DFT results

PBEsol run on InGaZnO₄ (indium gallium zinc oxide) [R3m, #160], -1.2% uniaxial strain along [0001] (remark: doubtful: the differences between the cells may be largely numerical noise or rounding) finished: conduction-band effective mass = 0.19 m_e [expt.: unstrained InGaZnO4 (R-3m): electron mass 0.2 m_e (Seebeck coefficient against carrier density)]
PBE run on Cd3ZnSe2Te2 [Cm] finished: conduction-band effective mass = 0.05 m_e
PBEsol run on ZrS₂ (zirconium disulphide) [P2₁/c, #14], +2.4% biaxial strain in the (001) plane, other dimensions held finished: conduction-band effective mass = 0.63 m_e
rSCAN run on SrCaTi₂O₆ [P4/mmm, #123] finished: conduction-band effective mass = 0.60 m_e
PBEsol+D3 run on lonsdaleite (carbon) [P6₃/mmc, #194], at 2 GPa finished: conduction-band effective mass = 0.37 m_e [expt.: C (diamond, Fd-3m) at ambient pressure: electron mass 0.386 m_e (single crystal, conductivity, time-resolved cyclotron resonance)]
r2SCAN run on LaYO₃ (lanthanum yttriate) [P3m1, #156], +1.5% biaxial strain in the (10-10) plane finished: conduction-band effective mass = 1.03 m_e
revPBE+D3(BJ) run on rock-salt LiCl [Fm-3m] (remark: doubtful) finished: conduction-band effective mass = 0.48 m_e
PBEsol run on LaYAl2O6 [I-42m], at 1.5 GPa finished: conduction-band effective mass = 0.62 m_e
PBE run on WMo₃Te₈ [Imm2, #44], +1% uniaxial strain along [100] (remark: doubtful: the k-points may have missed a band edge, or a crossing of bands) finished: conduction-band effective mass = 0.50 m_e
optB86b-vdW run on KMgLuH₆ [P3m1, #156] finished: conduction-band effective mass = 0.48 m_e
PBEsol run on Mg₄Zn₃O₇ [R3̄m, #166], +1.5% uniaxial strain along [1-100] finished: conduction-band effective mass = 0.33 m_e
PBE+D3(BJ) run on Bi2InSbS6 [R3m] finished: conduction-band effective mass = 0.23 m_e
r2SCAN+D4 run on CuHFCl [R3m, #160], +1% biaxial strain in the (0001) plane finished: conduction-band effective mass = 0.39 m_e
PBE+D3(BJ) run on HfPtS4 [P2/m] finished: conduction-band effective mass = 0.44 m_e
LDA run on WMoTe₄ [P6̄m2, #187], -2.25% biaxial strain in the (0001) plane finished: conduction-band effective mass = 0.40 m_e
PBEsol run on YSc₂InN₄ [I4/mmm, #139] finished: conduction-band effective mass = 0.30 m_e
PBE run on Zr₂Si₃O₁₀ [C2, #5] (remark: doubtful: it relaxed to a cell whose proportions differ from the given one's by over 8%) finished: conduction-band effective mass = 0.84 m_e
r2SCAN run on Cs₂LiInCl₆ [R3̄m, #166], +0.8% biaxial strain in the (0001) plane finished: conduction-band effective mass = 0.85 m_e
LDA run on LiScIr₄O₈ [F4̄3m, #216] finished: conduction-band effective mass = 0.96 m_e
PBE run on GeSi₅C₆ [P3m1, #156], on the lattice of SnSi5C6 finished: conduction-band effective mass = 0.45 m_e
GLLB-SC run on ScGeBi₃S₇ [P3m1, #156] finished: conduction-band effective mass = 0.28 m_e
GLLB-SC run on Si₃GeO₈ [Pmmm, #47], +1.5% uniaxial strain along [100] finished: conduction-band effective mass = 0.47 m_e
r2SCAN run on ZrTiO4 [P4/mmm] finished: conduction-band effective mass = 1.94 m_e
r2SCAN+rVV10 run on CdI2-type hafnium(IV) selenide, +3.6% shear strain between [11-20] and [0001] (remark: doubtful) finished: conduction-band effective mass = 0.43 m_e